DFT results

Within hybrid DFT (HSE06), MnIn<sub>2</sub>O<sub>4</sub> in Fd-3m, no. 227 (+0.75% isotropic strain within the (001) plane) is found to have a net spin moment of 0.0 μB/atom.
Within DFT (PBEsol), NiFe<sub>9</sub> in P-6m2, no. 187 is found to have a net spin moment of 0.2 μB/atom. Measurements on Fe0.9Ni0.1 (alloy, Im-3m) find a saturation moment per atom of 2.26 μB.
KLiCoO<sub>2</sub> in C2/m, no. 12 was studied in DFT (r2SCAN), where its net spin moment equals 0.0 μB/atom.
Within DFT (PBE), LiNiGe in Pnma, no. 62 is found to have a net spin moment of 0.0 μB/atom.
MnPtGe in P4<sub>2</sub>/mmc, no. 131 was studied in rev-vdW-DF2, where its net spin moment equals 1.3 μB/atom. In the lab, MnPtGe (P-62c) shows a saturation moment per atom of 1.1 μB (powder, 1.8 K, SQUID magnetometry).
Within DFT (PBE), La<sub>2</sub>CoHfO<sub>6</sub> in Fm-3m, no. 225 (lattice fixed to that of La<sub>2</sub>CoTiO<sub>6</sub>) is found to have a net spin moment of 0.1 μB/atom.
LiMg<sub>14</sub>FeO<sub>16</sub> in P4/mmm, no. 123 was studied in DFT (PBE), where its net spin moment equals 0.2 μB/atom.
VSnS<sub>2</sub>Se<sub>2</sub> in P3m1, no. 156 (+1.6% isotropic strain within the (0001) plane) was studied in rev-vdW-DF2, where its net spin moment equals 0.2 μB/atom.
Within WC, SrCaRu2O6 in Imm2 (-1% uniaxial strain along [100]) is found to have a net spin moment of 0.4 μB/atom.
Within DFT-LDA, Co<sub>6</sub>Cu in P-3m1, no. 164 is found to have a net spin moment of 1.3 μB/atom.
MnFeAl<sub>2</sub>Sn<sub>2</sub> in P-4m2, no. 115 (-2.4% isotropic strain within the (001) plane) was studied in r2SCAN+rVV10, where its net spin moment equals 0.8 μB/atom.
Mn<sub>3</sub>Sn in P6<sub>3</sub>/mmc, no. 194 (+0.5% isotropic strain within the (0001) plane) was studied in DFT (PBE), where its net spin moment equals 1.3 μB/atom.
Within DFT (PBE), CrFeAlSb in P2<sub>1</sub>, no. 4 is found to have a net spin moment of 1.0 μB/atom.
Within revTPSS, MnCoS in F-43m, no. 216 is found to have a net spin moment of 1.3 μB/atom.
CuMnSb in I-4m2, no. 119 (+1% isotropic strain within the (100) plane) was studied in DFT (PBE), where its net spin moment equals 0.0 μB/atom.
MnSe in P6<sub>3</sub>/mmc, no. 194 was studied in DFT (r2SCAN) (remark: not the ground state; doubtful: it relaxed to a cell whose proportions differ from the given one's by over 8%), where its net spin moment equals 2.5 μB/atom.